{"formula": "Ag4SnBi intermetallic", "sg": "F-43m", "xc": "r2SCAN+SOC", "V/N [Å³/atom]": 21.2}
{"formula": "HfTiAg4Al2 intermetallic", "sg": "P-6m2", "xc": "BLYP", "average DOS within approximately ±0.2 eV of the Fermi level [states/eV per atom]": 0.529}
{"formula": "LuNi2B2C", "sg": "I4/mmm", "case": "+1% uniaxial strain along [001]", "xc": "PBEsol", "basal-plane resistivity due to electron-phonon scattering at 300 K [μΩ-cm]": 39.66, "c-axis ρe-ph at 300 K [μΩ-cm]": 39.07, "e-ph coupling constant": 1.027, "electron mean free path at 300 K [nm]": 3.200, "experiment": "unstrained LuNi2B2C (I4/mmm): resistivity 46.8 μΩ cm (single crystal, in the basal plane, 295 K, in-plane resistivity), resistivity 47 μΩ cm (single crystal, 300 K), electron–phonon coupling constant 1.14 (single crystal, by McMillan's formula, from Tc and the Debye temperature)"}
{"formula": "TaW6 intermetallic", "sg": "R-3m", "xc": "r2SCAN", "enthalpy of formation [eV/atom]": -0.06}
{"formula": "calcium silver silicide CaAg5Si", "sg": "P4/mmm", "xc": "HSE06", "average DOS within approximately ±0.2 eV of the Fermi level [states/eV per atom]": 0.232}
{"formula": "Sn2Ge4SeTe5", "sg": "P3m1", "xc": "HISS", "calculated band gap Eg [eV]": 0.64}
{"formula": "K3GeSe3", "sg": "C2/m", "xc": "optB86b-vdW", "calculated band gap Eg [eV]": 1.92}
{"formula": "BaSeBr", "sg": "Immm", "case": "on the lattice of BaSBr", "xc": "HSE06", "calculated smallest valence-to-conduction band gap at the same k-point [eV]": 2.845}
{"formula": "Na2InGaH4", "sg": "Amm2", "case": "+1.6% uniaxial strain along [001]", "xc": "PET-OMat-S (machine-learned potential)", "lowest zone-centre optic mode frequency (negative when imaginary) [cm⁻¹]": 50.59}
{"formula": "Ag3Co3SeS5", "sg": "Cm", "xc": "HSE06", "remark": "doubtful: the cell and its end members may not have kept one structure", "enthalpy of mixing ΔH_mix from the R-3m end members AgCoS2 and AgCoSe2 [meV atom⁻¹]": 6.622}
{"formula": "SnGe6C", "sg": "P3m1", "case": "+2.25% uniaxial strain along [0001]", "xc": "r2SCAN", "unit cell dimension a [Å]": 3.890, "lattice constant c [Å]": 13.32, "calculated density [g/cm3]": 5.389, "average nearest-neighbour interatomic distance [Å]": 2.338, "minimum first-shell coordination distance d_min of C [Å]": 2.042, "longest C–X distance (X = first-shell neighbor) [Å]": 2.042}
{"formula": "In4SbP3", "sg": "Pm-3m", "xc": "r2SCAN", "V/N [Å³/atom]": 22.8}